cubic Li9NSe3 (space group Pm-3m, No. 221) by GGA-PBEsol → V/N 14.0 Å3/atom
orthorhombic Ca2BiTaO6 (space group Amm2, No. 38) by r2SCAN meta-GGA → V/N 21.2 Å3/atom
tetragonal Pt2Ag3 (space group I4/mmm, No. 139) by HSE06 hybrid DFT → V/N 16.4 Å3/atom
Bi2Se2Te (space group R3m) by GFN1-xTB (tight binding) → V/N 27.1 Å3/atom [observed: Bi2Se2Te (R-3m): volume = 29.43 Å³/atom (diffraction)]
tetragonal V3Ag2 (space group I4/mmm, No. 139) by PET-OMat-S (machine-learned potential) → V/N 15.3 Å3/atom
rhombohedral Zr3MoSe6 (space group R-3, No. 148) by GGA-PBEsol → V/N 21.3 Å3/atom
W4V3 (space group R-3m) by SevenNet-0 (machine-learned potential) → V/N 15.1 Å3/atom
C15 TaCo2 (space group Fd-3m) by r2SCAN meta-GGA → V/N 12.9 Å3/atom [observed: volume = 12.59 Å³/atom (diffraction)]
hexagonal Hf3ZrC2S2 (space group P-6m2, No. 187), P-6m2 ordering, 20% unlike pairs by r2SCAN meta-GGA → V/N 15.0 Å3/atom
MgAg2C2O6 (space group P-3) by rev-vdW-DF2 → V/N 12.0 Å3/atom
HgTe (space group P42/mnm) by TM → V/N 36.8 Å3/atom [observed: HgTe (F-43m): volume = 33.50 Å³/atom (diffraction)]
monoclinic Y3Sc2SiTe5 (space group C2/m, No. 12) by HSE06 hybrid DFT → V/N 29.4 Å3/atom
CoPtPd2 (space group Pmm2) by HSEsol → V/N 14.1 Å3/atom
HgMg3Se2Te2 (space group R3m) by MACE-MPA-0 (machine-learned potential) → V/N 31.5 Å3/atom
trigonal NaCaSbCl6 (space group P312, No. 149) by GGA-PBEsol → V/N 27.5 Å3/atom
tetragonal Cr10FeCo (space group I4/mmm, No. 139) by r2SCAN meta-GGA (remark: doubtful) → V/N 11.2 Å3/atom
orthorhombic CuAlF5 (space group Immm, No. 71) by SevenNet-l3i5 (machine-learned potential) → V/N 11.8 Å3/atom
rhombohedral RbPrSe2 (space group R-3m, No. 166), under 0.5 GPa pressure by GGA-PBEsol → V/N 31.2 Å3/atom [observed: RbPrSe2 (R-3m) at ambient pressure: volume = 32.34 Å³/atom (153 K, diffraction)]
monoclinic Mg2Hf2Pt4SbAs3 (space group C2, No. 5), -1.6% (001) biaxial strain by r2SCAN meta-GGA → V/N 19.3 Å3/atom
trigonal In4NP2As (space group P3m1, No. 156) by SG4 → V/N 23.3 Å3/atom
monoclinic benzene (C6H6) (space group P2_1/c, No. 14), +1.5% (001) biaxial strain by r2SCAN+D3(BJ) → V/N 9.3 Å3/atom [observed: unstrained C6H6 (P21/c): volume = 8.37 Å³/atom (120 K, diffraction)]
tetragonal AgHg2GaTe4 (space group I-42m, No. 121), -0.75% (001) biaxial strain by GGA-PBEsol → V/N 32.0 Å3/atom
orthorhombic Hf3Co2Ti2Si5 (space group Pmm2, No. 25) by r2SCAN meta-GGA → V/N 17.2 Å3/atom
orthorhombic Ir3CuZn4 (space group Cmcm, No. 63) by PET-OMat-S (machine-learned potential) → V/N 13.8 Å3/atom